monoclinic InTl₂Sc₃Se₆ in C2/m by r²SCAN+rVV10 → volume per atom 25.4 Å³/atom
orthorhombic AlMoB₄ in Immm by DFT (PBEsol) → volume per atom 8.5 Å³/atom
tetragonal Tl₂ZnCl₂ in I4/mmm by OFR2 → volume per atom 34.2 Å³/atom
orthorhombic Co₃RhPd in Cmmm by HSE12 (remark: doubtful: the cell isn't fully relaxed) → volume per atom 13.3 Å³/atom
MgTi2B6 in P6/mmm by HSE06 hybrid DFT → volume per atom 8.7 Å³/atom
4H-GeC in P6₃mc by N12 → volume per atom 11.7 Å³/atom
tetragonal HgK₂SiSe₄ in I4̄2m, +2.4% uniaxial strain along [001] by DFT-LDA → volume per atom 25.4 Å³/atom
WC-type NbN in P-6m2 by mBEEF → volume per atom 10.7 Å³/atom; vs experiment: volume 10.44 Å³/atom (diffraction)
tetragonal NiVTa₂ in P4/mmm by DFT (PBEsol) → volume per atom 14.6 Å³/atom
orthorhombic CoVTa₂ in Immm by r2SCAN meta-GGA (remark: doubtful) → volume per atom 15.0 Å³/atom
rhombohedral Pd₃Mn in R3̄m by HSE06 hybrid DFT → volume per atom 15.1 Å³/atom; vs experiment: Pd3Mn (I4/mmm): volume 14.83 Å³/atom (diffraction)
tetragonal ordered K₁.₅Na₀.₅S in P4̄m2 by HSE06 hybrid DFT → volume per atom 31.6 Å³/atom
orthorhombic Mo₂CaO₄ in Cmcm by r2SCAN meta-GGA → volume per atom 11.3 Å³/atom
Pd, +1.5% biaxial strain in the (111) plane by PET-MAD-S 1.6 (machine-learned potential) → volume per atom 15.1 Å³/atom; vs experiment: unstrained Pd (Fm-3m): volume 14.71 Å³/atom (diffraction)
rhombohedral Pd₂AuLa in R3m by HSE06 hybrid DFT → volume per atom 21.6 Å³/atom
CrIr5 in Cmmm by SOGGA → volume per atom 13.5 Å³/atom
tetragonal TiLaSiGe₂ in I4̄m2 by r2SCAN meta-GGA → volume per atom 20.1 Å³/atom
trigonal MoHfSi₂C₄ in P3m1, -1% biaxial strain in the (0001) plane by HSE03 → volume per atom 12.1 Å³/atom
monoclinic Al₂AgCo₂ in Cm by EAM (force field) (remark: doubtful: it relaxed to a cell whose proportions differ from the given one's by over 8%) → volume per atom 14.5 Å³/atom
trigonal NiIr₂ in P3̄m1 by PET-OMat-S (machine-learned potential) → volume per atom 13.5 Å³/atom
orthorhombic In₃NbHf₂Ti₆ in Cmmm by HISS → volume per atom 19.0 Å³/atom
CuAgHgSnSe4 in I-4 by HSE12 → volume per atom 26.4 Å³/atom
tetragonal OsBeSi in I4mm by DFT-LDA → volume per atom 11.0 Å³/atom
monoclinic LaBaTeS in C2/m by HSEsol → volume per atom 31.8 Å³/atom